{"formula": "LaYIr2B2N2", "sg": "P4mm, No. 99", "xc": "r2SCAN", "V/N [Å³/atom]": 13.6}
{"formula": "C7H4N2O2", "sg": "P212121, No. 19", "xc": "r2SCAN+rVV10", "V/N [Å³/atom]": 10.5}
{"formula": "Cs4Cl3F", "sg": "Cmmm, No. 65", "xc": "r2SCAN+rVV10", "V/N [Å³/atom]": 37.5}
{"formula": "RhV2Te6", "sg": "C2/m, No. 12", "xc": "r2SCAN+rVV10", "V/N [Å³/atom]": 25.6}
{"formula": "MgGeF6", "sg": "Fm-3m", "xc": "r2SCAN", "V/N [Å³/atom]": 13.4}
{"formula": "SrCu2Sb2", "sg": "P4/nmm, No. 129", "xc": "r2SCAN", "V/N [Å³/atom]": 22.4}
{"formula": "MnRhIrPt", "sg": "Pmmm", "xc": "r2SCAN", "V/N [Å³/atom]": 14.2}
{"formula": "K2BiNpS4", "sg": "P2/m, No. 10", "xc": "r2SCAN+rVV10", "V/N [Å³/atom]": 27.0}
{"formula": "Cs3Mg2PuCl9", "sg": "P-3m1, No. 164", "xc": "r2SCAN+rVV10", "V/N [Å³/atom]": 28.3}
{"formula": "YScGeO5", "sg": "C2/c, No. 15", "xc": "r2SCAN", "V/N [Å³/atom]": 12.6}
{"formula": "TlCuSbTe3", "sg": "P21/m, No. 11", "xc": "r2SCAN+rVV10", "V/N [Å³/atom]": 30.4}
{"formula": "MgAl2O4 (magnesium aluminate)", "sg": "R3m, No. 160", "xc": "r2SCAN", "V/N [Å³/atom]": 9.4, "measured": "MgAl2O4 (Fd-3m): volume 9.87 Å³/atom (diffraction)"}